Simulation summary

compound, symmetry, system, functional, remark, net magnetic moment [μB per atom], experiment
RuTiAl, I4mm, +6.75% shear strain between [110] and [001], HSE, -, 0.33, -
orthorhombic InMnNO, "Pmc2_1, orthorhombic", on the lattice of MgInNO, TASK, -, 1.25, -
ScNb2Mn3, P4/mmm, -, r²SCAN, "doubtful: the run may have ended in a false, metastable or unconverged electronic or spin state", 0.34, -
Mn6InGaC2, Fm-3m, -1% uniaxial strain along [001], AM05, -, 1.45, -
tetragonal CoRh5, "P4/mmm, tetragonal", at 3 GPa, LDA, -, 0.00, -
MnFe2Al3, Cmmm, -, AM05, -, 0.00, -
orthorhombic VSnTa2S8, "Pmm2, orthorhombic", -, HSE06+D3(BJ), doubtful, 0.13, -
L12 FePd3, Pm-3m, at 2.5 GPa, GGA-PBEsol, -, 1.08, FePd3 (Pm-3m) at ambient pressure: saturation moment per atom = 1.09 μB (experimental moment per formula unit)
Fe3Si, Fm-3m, -1.6% uniaxial strain along [001], HSE, -, 2.06, unstrained Fe3Si (Fm-3m): saturation moment per atom = 1.2 μB (saturation magnetization)
CoCuPd8, Cmmm, -, GGA-PBEsol, -, 0.39, -
cubic ScGd3O, "Pm-3m, cubic", at 1.5 GPa, HSE, not the ground state, 4.93, -
trigonal InGeCrF6, "P3, trigonal", on the lattice of InSnCrF6, r2SCAN+rVV10, doubtful, 0.33, -
rhombohedral FeAuO2, "R-3m, rhombohedral", -, HSE, -, 1.25, -
tetragonal SnMnLi2Se4, "I-4, tetragonal", "+3% biaxial strain in the (001) plane, other dimensions held", HSE, -, 0.00, -
L10 FePt, P4/mmm, -, SCAN, -, 1.77, net moment = 1.7 μB/atom
TiNiIrSn, I-4m2, -, r²SCAN, -, 0.26, -
RbNiPF6, P3, -, optPBE-vdW, -, 0.22, -
rhombohedral Mo4Se3, "R-3m, rhombohedral", on the lattice of Bi4Se3, optB86b-vdW, -, 0.83, -
trigonal NiRuCaO6, "P312, trigonal", on the lattice of BaRuNiO6, SCAN+rVV10, -, 0.22, -
orthorhombic vanadium(IV) oxide (VO2), "Pnnm, orthorhombic", on the lattice of MnO2, OFR2, -, 0.33, -
Ba2RuTlO6, Fm-3m, on the lattice of Ba2RuAlO6, HSE, -, 0.30, -
tetragonal CoNbTiSi2, "I-4m2, tetragonal", at 7.5 GPa, GGA-PBEsol, -, 0.32, -
monoclinic W2VS4, "C2/m, monoclinic", -, WC, -, 0.39, -
rhombohedral SnMnF6, "R-3, rhombohedral", -, r²SCAN, not the ground state, 0.62, -